{"formula": "H3P3O2Cl8", "sg": "#1", "xc": "r²SCAN+D4", "E_f [eV/atom]": -0.91}
{"formula": "KNaCaPb", "sg": "#216", "xc": "DFT (r2SCAN)", "magnetization M [Bohr magnetons per atom]": 0.00}
{"formula": "V3O7", "sg": "C2", "xc": "DFT (r2SCAN)", "atomic volume [Å^3/atom]": 29.3}
{"formula": "MnRuBr5", "sg": "#8", "xc": "DFT (r2SCAN)", "largest atomic magnetic moment [μ_B]": 4.37, "μ_0M [T]": 0.00, "E(lowest non-FM order) − E(FM) [meV per magnetic atom]": -4}
{"formula": "zircon-type PuSiO4", "xc": "DFT (r2SCAN)", "E_f [eV/atom]": -3.24}
{"formula": "FePdCl6", "sg": "#5", "xc": "r²SCAN+U+rVV10", "E_f [eV/atom]": -0.66}
{"formula": "Li2CoSiO4 (lithium cobalt silicate)", "sg": "#121", "case": "double counting: following, kelvin: 600", "xc": "PBEsol+DMFT at 600 K", "mean persistent Co moment (DMFT) [μ_B]": 2.9}
{"formula": "Nb2Ir5Pd", "sg": "P4/mmm", "xc": "DFT (r2SCAN)", "E_f [eV/atom]": -0.59}
{"formula": "AgTcCl6", "sg": "#7", "xc": "r²SCAN+rVV10", "density [g/cm³]": 3.78, "cohesive energy of the solid [eV/atom]": 3.07, "total DOS at the Fermi energy [per eV per atom]": 0.249}
{"formula": "Sc5NiSn3", "sg": "#193", "xc": "DFT (r2SCAN)", "atomic volume [Å^3/atom]": 21.5}
{"formula": "Ba4(Se2)(HF2)2F4", "sg": "#139", "xc": "r²SCAN+rVV10", "E_f [eV/atom]": -3.11}
{"formula": "Rb2LiVO4", "sg": "#36", "measured": "volume = 17.05 Å³/atom (diffraction)", "xc": "DFT (PBE)", "atomic volume [Å^3/atom]": 17.7}
{"formula": "K3FeAs2", "sg": "#72", "xc": "DFT (r2SCAN)", "E_f [eV/atom]": -0.44}
{"formula": "CaReMnB6", "sg": "#44", "xc": "DFT (PBE)", "shear modulus G [GPa]": 147, "elastic modulus (E) [GPa]": 358}
{"formula": "Na3TaS4", "sg": "P-421c", "xc": "G0W0 from r²SCAN", "offset of the lowest direct bandgap above the fundamental bandgap in one-shot GW before excitonic corrections [eV]": 0.00}
{"formula": "LiCrTcO4", "sg": "#51", "xc": "r²SCAN+U", "density [g/cm³]": 5.01, "formation energy with respect to competing phases [meV per atom]": 4}
{"formula": "Ti3Ta2Al15", "sg": "#69", "xc": "DFT (PBE)", "bulk modulus B [GPa]": 117}
{"formula": "CsAgFeF6", "sg": "#15", "xc": "r²SCAN+U", "largest atomic magnetic moment [μ_B]": 4.02, "μ_0M [T]": 0.00, "E(lowest non-FM order) − E(FM) [meV per magnetic atom]": -44}
{"formula": "KNaLa2O4", "sg": "Pmma", "xc": "r²SCAN+rVV10", "shear modulus G [GPa]": 24, "elastic modulus (E) [GPa]": 64.8}
{"formula": "Li2CuVS4", "sg": "#111", "xc": "r²SCAN+rVV10", "first-step O2 uptake by mass [%]": 4.5}
{"formula": "CsNp2O7", "sg": "#7", "xc": "DFT (r2SCAN)", "density [g/cm³]": 6.51, "formation energy with respect to competing phases [meV per atom]": 18, "cohesive energy of the solid [eV/atom]": 5.65}
{"formula": "RbSc2I2F5", "sg": "I4/mmm", "xc": "r²SCAN+rVV10", "E_f [eV/atom]": -3.26}
{"formula": "TlLuS2", "sg": "#160", "xc": "hybrid DFT (HSE06)", "calculated direct band gap [eV]": 3.21}
{"formula": "Tm2PtCu3", "sg": "#166", "xc": "DFT (r2SCAN)", "E_f [eV/atom]": -0.55}
{"formula": "NaNiMoF6", "sg": "R3", "xc": "r²SCAN+U", "magnetization M [Bohr magnetons per atom]": 0.00}
{"formula": "RbK(BF4)2", "sg": "#166", "xc": "DFT (r2SCAN)", "shear modulus G [GPa]": 7, "elastic modulus (E) [GPa]": 20}
{"formula": "Cs2TlAlF6", "sg": "#225", "xc": "G0W0 with spin-orbit coupling", "calculated bandgap energy [eV]": 8.24}
{"formula": "Ag3SeF", "sg": "#146", "xc": "DFT (r2SCAN)", "density [g/cm³]": 6.92, "formation energy with respect to competing phases [meV per atom]": 26, "cohesive energy of the solid [eV/atom]": 2.93}
{"formula": "PtAu7In2", "sg": "#65", "case": "spin-unpolarized", "xc": "DFT (r2SCAN)", "density [g/cm³]": 16.77, "cohesive energy of the solid [eV/atom]": 3.58, "total DOS at the Fermi energy [per eV per atom]": 0.353}
{"formula": "BC2N", "sg": "#160", "xc": "hybrid DFT (HSE06)", "magnetization M [Bohr magnetons per atom]": 0.00}
{"formula": "RbAgUS3", "sg": "#63", "xc": "DFT (r2SCAN)", "calculated bandgap energy [eV]": 0.39}
{"formula": "Hg3As2O6", "sg": "#162", "xc": "hybrid DFT (HSE06)", "calculated bandgap energy [eV]": 2.02}